Calculated properties

When TiCoRhCu (F$\bar{4}$3m, no. 216) is calculated with MACE-MPA-0 (machine-learned potential), the lowest optical phonon at the zone centre (negative if imaginary) is 181.4 cm⁻¹.

When SnSiC (Imm2, no. 44) is calculated with PET-OMat-S (machine-learned potential), the lowest optical phonon at the zone centre (negative if imaginary) is 85.84 cm⁻¹.

We ran PBEsol on VTi3C2Si2 (Pmm2) and found that its lowest optical phonon at the zone centre (negative if imaginary) is 84.02 cm⁻¹.

When ZrHf$_{2}$SSe$_{5}$ (P3m1, no. 156) (on the lattice of ZrPt2SSe5) is calculated with r2SCAN+D3(BJ), the lowest optical phonon at the zone centre (negative if imaginary) is 36.72 cm⁻¹.

We ran r2SCAN on YWN$_{3}$ (R3c, no. 161) and found that its lowest optical phonon at the zone centre (negative if imaginary) is 129.6 cm⁻¹, its mean electronic relative permittivity is 10.87 and its long-wavelength refractive index (mean over directions) is 3.296.

When LiNaMoSe4 (I-4) is calculated with PET-MAD-S 1.6 (machine-learned potential), the lowest optical phonon at the zone centre (negative if imaginary) is 13.67 cm⁻¹.

When Mg$_{2}$CuIn (Cmmm, no. 65) is calculated with PET-OMat-S (machine-learned potential), the lowest optical phonon at the zone centre (negative if imaginary) is -44.33 cm⁻¹.

When Cu2CdHfSe2Te2 (Fmm2) (+1% biaxial strain in the (001) plane, other dimensions held) is calculated with r2SCAN, the lowest optical phonon at the zone centre (negative if imaginary) is 43.05 cm⁻¹.

When Tl$_{2}$PBi (I$\bar{4}$2d, no. 122) is calculated with PET-OMAD-S (machine-learned potential) (remark: metallic, and in good metals electrons carry most of the heat; the lattice part leaves out scattering by electrons, so may be too high), the lowest optical phonon at the zone centre (negative if imaginary) is 17.58 cm⁻¹, the mean lattice thermal conductivity at 300 K is 0.519 W/(m K), the lattice thermal conductivity across the c axis at 300 K is 0.548 W/(m K), the lattice thermal conductivity along the c axis at 300 K is 0.460 W/(m K) and the mean lattice thermal conductivity at 300 K with a single isotope of each element is 0.519 W/(m K).

We ran r2SCAN on YAlO3 (Imma) (-1% uniaxial strain along [100]) and found that its lowest optical phonon at the zone centre (negative if imaginary) is 99.70 cm⁻¹, its mean electronic relative permittivity is 3.936 and its long-wavelength refractive index (mean over directions) is 1.984. Measurements on unstrained YAlO3 (Pnma) find a refractive index of 1.95 (298 K, Ce-activated). Measurements on unstrained YAlO3 (orthorhombic distorted perovskite (Pbnm), Pnma) find an electronic permittivity of 3.677 (single crystal, along a, 300 K, spectroscopic ellipsometry).

We ran PBEsol on V3Al (Pm-3n) and found that its lowest optical phonon at the zone centre (negative if imaginary) is 40.14 cm⁻¹.

When GaNbO$_{4}$ (gallium orthoniobate) (I$\bar{4}$, no. 82) is calculated with PBEsol, the lowest optical phonon at the zone centre (negative if imaginary) is 28.59 cm⁻¹, the mean electronic relative permittivity is 2.444, the long-wavelength refractive index (mean over directions) is 1.563 and the birefringence (extraordinary less ordinary index) is 0.000.